Task: estimate the r²SCAN result for the (101) facet of Ag4Bi2O5 (space group Pnna).
Answer: γ_surf 0.32 J/m^2

Q: What does r²SCAN+rVV10 give for Cs2SiS3 (space group C2/m)?
A: The calculated E_g is 3.39 eV.

Q: What does HSE give for lithium hexafluorostannate (space group P4_2/mnm)?
A: The calculated E_g is 7.78 eV.

Task: estimate the r²SCAN result for Ag6PdF12 (space group R-3).
Answer: B_0 66 GPa

Q: What does r²SCAN give for the (112) facet of Mn4Fe3Al (space group Cm)?
A: The γ_surf is 1.87 J/m^2.

Task: estimate the r²SCAN+rVV10 result for GaAlAsP (space group I212121).
Answer: volume per atom 21.4 Å^3/atom

Q: What does r²SCAN+rVV10 give for ε-molybdenum(VI) oxide?
A: The net magnetic moment μ is 0.00 Bohr magnetons per atom.

Q: What does GGA-PBEsol give for the (102) facet of BeGa2S4 (space group I-42m)?
A: The γ_surf is 0.65 J/m^2.

Task: estimate the HSE result for barium hydride iodide (space group P4/nmm).
Answer: volume per atom 29.2 Å^3/atom
When it is measured, the volume is 30.56 Å³/atom (diffraction).

Task: estimate the r²SCAN result for a neutral Pd vacancy in LaPd2GaSi (space group P4/nmm).
Answer: total magnetic moment difference (cell with one vacancy minus perfect cell) 0.00 Bohr magnetons

Q: What does r²SCAN give for Ni3Sn4 (space group C2/m)?
A: The volume per atom is 17.7 Å^3/atom.
Experiment gives it a volume of 17.86 Å³/atom (diffraction).

Task: estimate the HSE result for Be2SnSiP4 (space group I-4).
Answer: calculated E_g 1.62 eV

Task: estimate the r²SCAN+rVV10 result for Sr19Al9N9 (space group C2/m).
Answer: E_form -0.55 eV atom⁻¹

Q: What does r²SCAN give for nickel in an interstitial position (Ni_i) in Th4Pd15Zn (space group P4/mmm) (remark: with the framework broken)?
A: The binding energy of a single interstitial Ni atom is -1.26 eV.

Q: What does HSE give for HfNb7Si8O32 (space group I-42m)?
A: The calculated E_g is 2.29 eV.

Q: What does r²SCAN give for the (010) surface of clinopyroxene ZnSiO3 (space group C2/c)?
A: The electron affinity χ from a semilocal functional is 3.28 eV and the semilocal ionization energy is 7.49 eV.